Calculated properties

[HSE06] PbZrO4 [I41/a]: clamped-ion dielectric permittivity ε(∞) = 5.46, refractive index (RI) = 2.34, birefringence = 0.189, sub-gap reflectivity R = 0.160, clamped-ion polarisability = 10.4 Å³ per formula unit
[r2SCAN] CsSiB3O7 [No. 33] (remark: signs depend on the cell's orientation): d33 coefficient for second-harmonic generation = 0.81 pm/V, d32 coefficient for second-harmonic generation = -0.60 pm/V, d31 coefficient for second-harmonic generation = -0.22 pm/V
[r2SCAN] SrAlON [No. 29]: static relative permittivity = 12.8
[r²SCAN with spin–orbit coupling] norsethite barium magnesium carbonate [No. 167], holes: largest ratio of power factor to scattering time at 300 K = 7.4 ×10¹⁰ W/(m K² s), largest ratio of power factor to scattering time at 600 K = 19 ×10¹⁰ W/(m K² s), largest ratio of power factor to scattering time at 900 K = 27 ×10¹⁰ W/(m K² s)
[HSE06] niobia [No. 5]: clamped-ion dielectric permittivity ε(∞) = 5.68, refractive index (RI) = 2.38, birefringence = 0.376, sub-gap reflectivity R = 0.167, clamped-ion polarisability = 11.6 Å³ per formula unit; vs lab value: Nb2O5 (B, C2/c): refractive index = 2.64 (at 632.8 nm)
[r2SCAN] Ba3ZrRu2O9 [No. 194]: first-neighbor distance r(Ru–O) = 2.00 Å, first-neighbor distance r(Zr–O) = 2.09 Å, first-neighbor distance r(Ba–O) = 2.87 Å
[r2SCAN] Rb3GaO3 [No. 12]: clamped-ion dielectric permittivity ε(∞) = 2.91, ε_ionic = 6.01, refractive index (RI) = 1.70, birefringence = 0.066, sub-gap reflectivity R = 0.068, clamped-ion polarisability = 13.0 Å³ per formula unit
[r2SCAN] NbPt2 [No. 71]: vibrational contribution to the free energy at 50 K = 25 meV per atom, vibrational contribution to the free energy at 100 K = 21 meV per atom, vibrational contribution to the free energy at 200 K = -1 meV per atom, vibrational contribution to the free energy at 298 K = -34 meV per atom, vibrational contribution to the free energy at 600 K = -180 meV per atom, vibrational contribution to the free energy at 1000 K = -432 meV per atom
[r²SCAN+rVV10 and r²SCAN] MgH2P2O6·4H2O [No. 2]: ν of the strongest IR band = 3186 1/cm, absolute infrared intensity of the most intense band = 4549 km/mol, combined IR intensity of all vibrational modes = 23395 km/mol, max. polar LO freq. = 3680 1/cm
[r2SCAN] yttrium trifluoride [No. 176]: energy above hull (E_hull) = 18 meV per atom, E_coh = 6.16 eV per atom, density = 4.54 g/cm³; vs lab value: YF3 (Pnma): cohesive energy = 6.14 eV per atom (heats of formation), density = 5.07 g/cm³
[HSE06 with spin–orbit coupling] Cu2ZnGeTe2S2 [No. 5], electrons: absolute Seebeck coefficient S(T = 300 K) at doping level N = 1e+18 cm⁻³ = -382 μV K⁻¹, absolute Seebeck coefficient S(T = 300 K) at doping level N = 1e+19 cm⁻³ = -206 μV K⁻¹, absolute Seebeck coefficient S(T = 300 K) at doping level N = 1e+20 cm⁻³ = -74 μV K⁻¹, absolute Seebeck coefficient S(T = 300 K) at doping level N = 1e+21 cm⁻³ = -21 μV K⁻¹
[r2SCAN] Zr3ON [No. 148]: per-axis rms displacement of Zr atoms from equilibrium at 0 K = 0.033 Å, per-axis rms displacement of O atoms from equilibrium at 0 K = 0.054 Å, per-axis rms displacement of N atoms from equilibrium at 0 K = 0.052 Å
[r²SCAN+U] cadmium ferrite (CdFe2O4): vibrational contribution to the free energy at 50 K = 61 meV per atom, vibrational contribution to the free energy at 100 K = 59 meV per atom, vibrational contribution to the free energy at 200 K = 50 meV per atom, vibrational contribution to the free energy at 298 K = 33 meV per atom, vibrational contribution to the free energy at 600 K = -57 meV per atom, vibrational contribution to the free energy at 1000 K = -233 meV per atom
[r²SCAN+U] NbVO4 [No. 13], T = 600 K: third- to second-order force ratio F_3/F_2 in percent at classical thermal displacements = 21, 4ph percentage of the scattering rate of heat-carrying modes = 8, 100 × κ_C/(κ_P + κ_C) = 15
[r²SCAN with spin–orbit coupling] Zr2TiNi3PdAs4 [Pm], holes (remark: The undoped crystal's own electrons and holes change the coefficient by 10 μV/K or more up to 10²⁰ per cm³ at 300 K, up to 10²¹ at 600 K and up to 10²¹ at 900 K, and the second set's often at heavier doping and lower temperature too. Those values, of which some even have their sign reversed, hang on the overlap, and on giving electrons and holes the same relaxation time. r2SCAN can close a real gap. HSE06 gives these bands no gap): absolute Seebeck coefficient S(T = 900 K) at doping level N = 1e+18 cm⁻³ = -13 μV K⁻¹, absolute Seebeck coefficient S(T = 900 K) at doping level N = 1e+19 cm⁻³ = -13 μV K⁻¹, absolute Seebeck coefficient S(T = 900 K) at doping level N = 1e+20 cm⁻³ = -10 μV K⁻¹, absolute Seebeck coefficient S(T = 900 K) at doping level N = 1e+21 cm⁻³ = 16 μV K⁻¹
[r2SCAN] Na2PdC2 [P-3m1] (remark: without LO-TO splitting): ω_max(Γ) = 1886 1/cm; vs lab value: highest zone-centre phonon = 1862 cm⁻¹ (powder, Raman)